First-principles data

At the LDA level, TlNi2Se2 (#139) shows a volume of 18.6 Å³ per atom. As measured, it has a volume of 20.04 Å³/atom (diffraction).

At the PBE level, norsethite MgBaC2O6 (#167) (16 GPa) shows a change in volume of -16.01 %.

At the PBE level, Au2CuSn3 (Cmc21) shows an energy of formation of -0.13 eV per atom.

At the Stillinger-Weber (force field) level, CdZn3S3Se (Pm) shows a bulk modulus of 77 GPa.

At the LDA level, Al6N5P (P-6m2) shows a volume of 16.3 Å³ per atom.

According to WC, Co4ZrSrAs4 (#12) (spin polarisation off) has a density of states within about 0.2 eV of the Fermi level of 1.166 states/eV per atom.

According to PBEsol, Nb4LiO5F (#123) has a volume of 12.6 Å³ per atom.

At the PBE level, cubic VCaO3 (6 GPa) (remark: doubtful) shows a net moment of 0.07 μB per atom.

According to r2SCAN, cubic ZrC has a volume of 13.1 Å³ per atom. As measured, it has a volume of 12.98 Å³/atom (298 K, diffraction).

At the PBEsol level, α-cristobalite-like CO2 (-3.6% biaxial strain parallel to (001)) shows a static permittivity of 6.6. As measured, unstrained CO2 (Pa-3) has a static permittivity of 2.12 (polycrystal, 96% dense, time-domain reflectometry).

According to LDA, InZnScO4 (#160) has a calculated smallest direct gap of 1.608 eV.

According to PET-OMat-S (machine-learned potential), YMnC (P4/nmm) has a shear modulus (Hill average) of 54.48 GPa, a Young's modulus (Hill average) of 138.8 GPa, an elastic constant C11 of 227.3 GPa, an elastic constant C12 of 103.6 GPa, an elastic constant C13 of 51.65 GPa and an elastic constant C33 of 121.7 GPa.

According to r2SCAN+rVV10, Ir3TiO8 (#12) has a density of states within about 0.4 eV of the Fermi level of 0.406 states/eV per atom.

At the rev-vdW-DF2 level, Bi2CoAlO6 (Pmm2) (-2.4% biaxial strain in the (001) plane) (remark: not the ground state) shows a volume of 12.4 Å³ per atom.

According to PBEsol, Al2PAs (R3m) (on the lattice of Ga2PAs) has a mean distance to the nearest neighbour of 2.381 Å and a mean distance from the Al site to its 4 nearest neighbours of 2.403 Å.

At the SevenNet-0 (machine-learned potential) level, IrNi3 (#25) shows a bulk modulus of 245 GPa.

According to r2SCAN, cubic AlLaO3 (+1% biaxial strain parallel to (111)) has a mean electron mass of 0.57 electron masses.

At the PBEsol level, CdZrO3 (R3c) (+3% uniaxial strain along [1-100], other dimensions held) shows a mean electron mass of 0.41 electron masses.

According to PBEsol, CoGe (Pnma) (remark: doubtful) has a density of states within about 0.4 eV of the Fermi level of 0.705 states/eV per atom.

At the PBEsol level, Al3GaN2As2 (#160) shows a density of states within about 0.2 eV of the Fermi level of 0.165 states/eV per atom.

According to LDA, CuNiRh2 (#8) (uniaxial strain ε = -1.5% along [100]) has a calculated band gap of 0.00 eV.

According to PET-OMAD-S (machine-learned potential), Bi5Sb3 (#160) (uniaxial strain ε = -1.6% along [11-20]) has a volume of 32.6 Å³ per atom.

At the r2SCAN level, NbScBa2O6 (#123) (remark: doubtful: it includes the strain energy of another functional's geometry) shows an energy of formation of -3.41 eV per atom.

At the PBE level, α-Sn shows a density of states at the Fermi level of 0.070 states/eV per atom.

At the mBJ level, Mn2MgSe3 (#63) (+3% biaxial strain parallel to (001)) shows a largest spin moment on one atom of 4.317 μB.

At the LDA level, Zn2SeTe (P3m1) (+3% shear strain between [11-20] and [1-100]) shows a calculated band gap of 0.15 eV. Measurements on unstrained ZnSe0.5Te0.5 (alloy, F-43m) find a band gap of 2.12 eV.

At the PBE+D3(BJ) level, ZnSn2CuO4 (#99) (2 GPa) shows a density of states within about 0.2 eV of the Fermi level of 0.226 states/eV per atom.

According to PBEsol, L11 CuNi (1.5 GPa) has a mean Fermi velocity of 3.535 10⁵ m/s and a largest spin moment on one atom of 0.103 μB.

At the r2SCAN level, NbMo3N4 (P2/m) (-1.5% uniaxial strain along [001]) shows a longest distance from N to its first shell of neighbours of 2.192 Å and a mean transverse strain of 0.415 %.

According to PBEsol, Na3Bi (Fm-3m) has a volume of 27.4 Å³ per atom.

According to PBEsol, Tl2InGaSe4 (I-42m) (remark: without LO-TO splitting) has a top optical phonon of 253 cm⁻¹.

According to PBE+D3(BJ), B2NP (P-6m2) (at 1.5 GPa) has a lattice constant a of 2.903 Å, a lattice constant c of 6.354 Å, a density of 2.386 g/cm³, a mean distance to the nearest neighbour of 1.676 Å, a shortest distance from B to its first shell of neighbours of 1.676 Å and a longest distance from B to its first shell of neighbours of 1.676 Å.